TiHfPb2O6 (I4mm) was studied in DFT (r2SCAN) (remark: with spin-orbit coupling), where its decomposition energy (negative if stable) equals 35 meV/atom.
Within hybrid DFT (HSE06), GaHg2AgTe4 (I-42m) is found to have a computed smallest direct band-gap energy Eg,dir of 0.61 eV.
Within hybrid DFT (HSE06), vacancy-ordered double perovskite rubidium hexabromostannate(IV) is found to have a computed energy band gap of 2.24 eV.
Ca2SF2 (P-3m1) was studied in r2SCAN+U ΔSCF, scaled to measurement, where its predicted lowest Ce³⁺ 4f → 5d excitation energy equals 3.24 eV.
Within DFT (r2SCAN), the (310) surface of AcAu2Cd4 (I4/mmm) is found to have an electron work function of 3.63 eV.
Ga4AlSb5 (R3m) was studied in r2SCAN+rVV10, where its G-modulus equals 34 GPa and its Young's modulus equals 85 GPa.
Within r2SCAN+U, the (112) surface of Ba3VO5 (I4/mcm) is found to have an adsorption energy of atomic hydrogen on a surface anion of -0.29 eV.
Within DFT (r2SCAN), a (113) slab of Mg6LaGe2 (P4/mmm) is found to have an electron work function of 3.62 eV.
La2Mn3ZnGe4 (P42/mcm) was studied in DFT (r2SCAN), where its total magnetic moment per atom equals 0.00 Bohr magnetons per atom.
Within DFT (r2SCAN), HfBr (R-3m) is found to have a volume per atom of 25.1 Å3/atom.
Within DFT (r2SCAN), WMn3O6 (R-3) is found to have a bulk modulus B of 137 GPa.
Ni4Sc3Y (P2_1/m) was studied in DFT (r2SCAN), where its rms Fermi velocity equals 2.99 10⁵ m/s, its plasma frequency along the a axis equals 3.45 eV, its ωp (E ∥ b) equals 3.42 eV and its plasma frequency for light polarized along c equals 2.20 eV.
Within DFT (r2SCAN), SnNiSc (P-62m) is found to have a ρ of 7.02 g/cm³, a decomposition energy (negative if stable) of -2 meV/atom, an energy of cohesion of 4.63 eV/atom and a density of states at the Fermi level of 0.29 per eV per atom.
Within r2SCAN+rVV10, ZnHg2Te3 (Cc) is found to have a bulk modulus B of 46 GPa.
ordered Cd0.2Zn0.8Te (P3m1) was studied in G0W0 with spin-orbit coupling, where its computed energy band gap equals 1.85 eV.
The (130) surface of CsBaI3 (Cmcm) was studied in r2SCAN+rVV10, where its γ_surf equals 0.21 J m-2.
A (0001) slab of Nb4ZrBa6O18 (R-3m) was studied in DFT (r2SCAN), where its valence band maximum below the vacuum level equals 5.09 eV.
Within r2SCAN+rVV10, CaTe (P63/mmc) is found to have a G-modulus of 26 GPa and a Young's modulus of 65 GPa.
Tl4TeSe5 (P-1) was studied in hybrid DFT (HSE06), where its computed smallest direct band-gap energy Eg,dir equals 1.08 eV and its computed energy gap including spin-orbit interaction equals 0.90 eV.
In4ZnP4S (R3m) was studied in r2SCAN+rVV10, where its volume per atom equals 24.4 Å3/atom.
Within r2SCANh, Sc4Nb4TeO48P8S3 (P1) is found to have a volume per atom of 14.6 Å3/atom.
The (210) surface of PrAsTe (Pnma) was studied in DFT (r2SCAN), where its γ_surf equals 0.71 J m-2.
Within DFT (r2SCAN), VSi15N32 (R-3) is found to have a heat of formation of -0.58 eV/atom.
Within DFT (r2SCAN), Sn3Sr (R-3m) is found to have a G-modulus of 14 GPa and a Young's modulus of 36 GPa.
A (111) slab of In7YSi8O28 (C2) was studied in DFT (r2SCAN), where its γ_surf equals 1.06 J m-2.
A (11-2) slab of V2ZrO6 (Cm) was studied in r2SCAN+U (remark: perhaps lowered by a distortion), where its γ_surf equals 0.86 J m-2.
A neutral Si vacancy defect in ordered HoGe0.75Si0.25 (Pmm2) was studied in DFT (r2SCAN) (remark: 4f moments left out), where its change in net magnetic moment per vacancy equals 0.00 Bohr magnetons.
Zn at an interstitial site in Al2CTe (I-42d) was studied in the study of a defect (r2SCAN, against HSE06's band edges), where its defect formation energy E_f (EF at midgap, most favorable chemical potentials) equals 1.85 eV and its midgap interstitial formation energy E_form relative to the elemental phase equals 1.53 eV.
Within r2SCAN, against HSE06's band edges, a substitutional vanadium impurity at the Al site in AlZn2CuTe4 (I-42m) is found to have an acceptor energy level EA measured from the top of the valence band of 1.38 eV and an energy separation between the deepest defect level and the nearest band edge of 0.81 eV.
Experiment gives OsNiBa2O6 (Fm-3m) an ordered moment of 2.13 μB (for Ni, 5 K, neutron powder diffraction in 45 kOe). Experiment gives OsNiBa2O6 (P-3m1) a saturation moment per atom of 0.071 μB (powder, 5 K, SQUID isothermal magnetization). double perovskite OsNiBa2O6 was studied in DFT (r2SCAN), where its maximum local magnetic moment equals 1.71 Bohr magnetons, its magnetic polarization J equals 0.36 T and its Fermi-level spin polarization magnitude equals 100 %.
Within DFT (r2SCAN), Co3Ge4 (C2/m) is found to have a lowest antisite pair formation energy of 1.64 eV.
Within DFT (r2SCAN), V5CAs3 (P63/mcm) is found to have a total magnetic moment per atom of 0.00 Bohr magnetons per atom.